vdW-DF-cx gives K2PdF4 in I4/mmm a ΔH_f of -2.24 eV per atom.
r2SCAN predicts that B5P3Sb2 in R3m (on the lattice of B5P3As2) has a computed direct gap E_g,dir of 2.046 eV.
WC predicts that TaMoN in P3m1 (on the lattice of HfMoN) has a computed band-gap energy of 0.00 eV.
PET-OMat-S+D3(BJ) (machine-learned potential) gives CaCdI4 in No. 12 a mean atomic volume of 37.6 Å3/atom.
PBEsol predicts that CdCu in No. 221 (+1.5% (001) biaxial strain, out-of-plane dimension fixed) has a density of electronic states g(E) within roughly 0.2 eV on either side of the Fermi level of 0.262 states/eV per atom, a ⟨v_F⟩ of 13.92 10⁵ m/s, a strain-induced change in total energy of 4.976 meV atom⁻¹ and a ⟨σ_∥⟩ (tension positive) of 3.246 GPa.
PBE gives MgN2Sn in No. 156 a ΔH_f of -0.21 eV per atom.
r²SCAN+D3(BJ) predicts that Bi4S3Te3 in P2/m has a ΔH_f of -0.34 eV per atom.
LAK gives GeMgN2 in No. 160 a mean atomic volume of 12.1 Å3/atom.
Buckingham (force field) gives anatase O2Ti (biaxial ε_∥ = -1%, (001) plane) a mean atomic volume of 11.2 Å3/atom. In the lab, unstrained O2Ti (I41/amd) shows a volume of 11.36 Å³/atom (diffraction).
rVV10 gives MgGe2Br6 in P-3m1 an elastic tensor component C13 of 11.29 GPa, an elastic tensor component C33 of 27.94 GPa, an elastic tensor component C44 of 6.04 GPa and a Poisson's ratio (Voigt–Reuss–Hill average) of 0.298.
PBEsol predicts that PbZnTe2 in P-4m2 has a mean atomic volume of 35.8 Å3/atom.
MACE-MPA-0 (machine-learned potential) gives HfO6TiZr in No. 156 a mean atomic volume of 10.6 Å3/atom.
PBE gives MgO2Zn in No. 156 (strained +4.5% in shear between [1-100] and [11-20]) (remark: without LO-TO splitting) a highest Γ-point phonon frequency of 514 cm^-1.
PBEsol predicts that CdHg2Te3 in No. 5 has a shortest center-to-vertex distance in the Cd coordination polyhedron of 2.800 Å and a d_max from Cd to its first coordination shell of 2.914 Å.
B3LYP predicts that dolomite C2CaMgO6 has a computed band-gap energy of 7.42 eV.
HSEsol predicts that CdHgSe2 in No. 160 (-3% (0001) biaxial strain, out-of-plane dimension fixed) has a computed direct gap E_g,dir of 0.498 eV.